Crystal	Symmetry	System	Functional	Remark	Result	experiment
CsLi2As	R-3m	-	vdW-DF2	without LO-TO splitting	highest zone-center phonon frequency 399 cm-1	-
ordered Zr0.25Hf0.75C	Pmmm	-	r2SCAN meta-GGA	-	volume 13 Å³/atom	-
bismuth tetroxide	C2/c	-	r²SCAN+D3(BJ)-ATM	doubtful: it includes the strain energy of another functional's geometry	formation energy -1.1 eV/atom	-
manganese monoxide	Cmc21	-	HSE06 hybrid DFT	doubtful: it relaxed to a cell whose proportions differ from the given one's by over 8%	calculated band gap 2.0 eV	MnO (manganosite, Fm-3m): band gap = 3.6 eV
Cu3Sn	I4/mmm	-	r2SCAN meta-GGA	-	density of states within about 0.2 eV of the Fermi level 0.225 states/eV per atom; mean Fermi velocity 10.25 10⁵ m/s; Drude plasma energy (mean over directions) 7.751 eV; Drude plasma energy (in the basal plane) 7.834 eV; Drude plasma energy (along c) 7.582 eV; resistivity times mean free path, ρλ (mean over directions) 9.393 10⁻¹⁶ Ω m²	-
MgCd3S2Te2	Fmm2	-	MACE-MPA-0+D3(BJ) (machine-learned potential)	-	elastic Debye temperature 179.2 K	-
CdZn6S7	R3m	-	Stillinger-Weber (force field)	-	volume 20 Å³/atom	-
zinc silicon nitride	P3m1	-	GGA-PBEsol	-	hole mass (harmonic mean over directions) 0.635 m_e; shear modulus (Hill average) 94.89 GPa; Young's modulus (Hill average) 243.2 GPa; elastic constant C11 321.4 GPa; elastic constant C12 126.5 GPa	-
BaSbO3	C2/m	-	PBEsol+D3	-	calculated band gap 0.8 eV	BaSbO3 (breathing-distorted cubic perovskite, Fm-3m): smallest direct gap = 2.54 eV (powder, 300 K, diffuse reflectance spectroscopy)
wurtzite indium(III) phosphide	-	-	PBEsol on HSE06 bands+SOC	-	electron mobility at 300 K (mean over directions) 3437 cm²/(V s); electron mobility at 300 K (in the basal plane) 3216 cm²/(V s); electron mobility at 300 K (along c) 3879 cm²/(V s); electron mobility at 300 K (in the strained plane, on average) 3547 cm²/(V s); electron mobility at 300 K (normal to the strained plane) 3216 cm²/(V s); hole mobility at 300 K (mean over directions) 135.6 cm²/(V s)	InP (phase not stated): electron mobility = 4600 cm²/(V s) (single crystal, 298 K, typical bulk value), electron mobility = 4600 cm²/(V s) (300 K, drift mobility, purest material available), hole mobility = 150 cm²/(V s) (300 K, pure material); InP (sphalerite, F-43m): electron mobility = 4600 cm²/(V s) (298 K)
ordered Cd0.5Hg0.25Zn0.25Te	R3m	-	GGA-PBEsol	-	shear modulus (Hill average) 15.66 GPa; Young's modulus (Hill average) 41.89 GPa; elastic constant C11 66.52 GPa; elastic constant C12 31.49 GPa; elastic constant C13 29.02 GPa	-
Na6S2Se	I4/mmm	-	GGA-PBEsol	-	shear modulus (Hill average) 17.46 GPa; Young's modulus (Hill average) 43.38 GPa; elastic constant C11 50.83 GPa; elastic constant C12 17.12 GPa; elastic constant C13 16.01 GPa	-
Cs2NaGaI4	P2/m	-	r2SCAN meta-GGA	-	density 3.931 g/cm³; mean distance to the nearest neighbour 3.465 Å; lattice constant a 8.663 Å; lattice constant b 4.982 Å; lattice constant c 8.946 Å; β of the conventional cell 108.6 °	-
Ta2Ru2RhCo3	C2/m	-	PET-OMat-S (machine-learned potential)	-	formation energy -0.2 eV/atom	-
Si2CGe	Fmm2	-	GGA-PBEsol	doubtful: differences from other cells or methods may come from unequal k-meshes, smearings or other settings	highest zone-centre vibration of the computed cell 688.8 cm⁻¹	-
KScTe2	P63/mmc	in the RbScTe2 lattice	HSE06 hybrid DFT	-	calculated smallest direct gap 2.236 eV	-
Li2ZnSiSe2S2	C2	-	r2SCAN meta-GGA	-	formation energy -1.1 eV/atom	-
In2GaTe2Se	P-3m1	+3% biaxial strain in the (11-20) plane	r2SCAN meta-GGA	-	Drude plasma energy (mean over directions) 5.399 eV; resistivity times mean free path, ρλ (mean over directions) 14.63 10⁻¹⁶ Ω m²; energy relative to the unstrained cell 11.10 meV/atom; mean in-plane stress, positive in tension 2.272 GPa	-
Au2AgZn	P4/mmm	-	SOGGA	-	density of states within about 0.2 eV of the Fermi level 0.274 states/eV per atom; shear modulus (Hill average) 28.09 GPa; Young's modulus (Hill average) 79.40 GPa; elastic constant C11 176.4 GPa; elastic constant C12 130.7 GPa; elastic constant C13 149.3 GPa	-
CoNiCuSn2	P3m1	-2% (11-20) biaxial strain	GGA-PBEsol	without LO-TO splitting	highest zone-center phonon frequency 282 cm-1	-
Ba2CuTeO6	I4/mmm	-	r2SCAN meta-GGA	without LO-TO splitting	highest zone-center phonon frequency 691 cm-1	-
TiVI6	P-31m	in the ZrVI6 lattice	r²SCAN+D3(BJ)	-	largest spin moment on one atom 2.519 μB	-
Y2Zr4Pt5Rh	I4/mmm	-	GGA-PBEsol	-	volume 19 Å³/atom	-
ZnAl2SeS3	Cm	-	HSE06 hybrid DFT	-	calculated band gap 3.6 eV	-
MgNiO2	I41/amd	-	r2SCAN meta-GGA	not the ground state	lowest optical phonon at the zone centre (negative if imaginary) 198.3 cm⁻¹	-
FeSi	Pm-3m	-2% biaxial strain in the (111) plane	HSE06 hybrid DFT	without LO-TO splitting	highest zone-center phonon frequency 377 cm-1	unstrained FeSi (cubic B20, P213): highest zone-centre phonon = 454 cm⁻¹ (single crystal, 4 K, far-infrared reflectivity)
NiPd	R-3m	in the NiCu lattice	PBEsol+DMFT	-	largest lasting moment of a d shell in the paramagnet 0.381 μB; largest instantaneous moment of a d shell 1.034 μB; mass enhancement of the quasiparticles 2.053	-
CdSc2Se4	P-42m	-	r2SCAN meta-GGA	-	density 4.122 g/cm³; mean distance to the nearest neighbour 2.587 Å; lattice constant a 5.937 Å; lattice constant c 5.922 Å; mean distance from the Sc site to its 4 nearest neighbours 2.574 Å	-
Sc2Al3AgSe8	Imm2	-	r2SCAN meta-GGA	-	mean electron effective mass 0.19 m_e	-
lead disulfide	P42/mnm	-	GGA-PBEsol	-	lowest optical phonon at the zone centre (negative if imaginary) -84.02 cm⁻¹	-
Ba2Cu2CoO2S2	I4/mmm	under 9 GPa	DFT-LDA	-	net magnetic moment 0.2 μB/atom	-
Ti5SnIn2O2	I4/mmm	-	MACE-MPA-0 (machine-learned potential)	-	elastic Debye temperature 313.7 K	-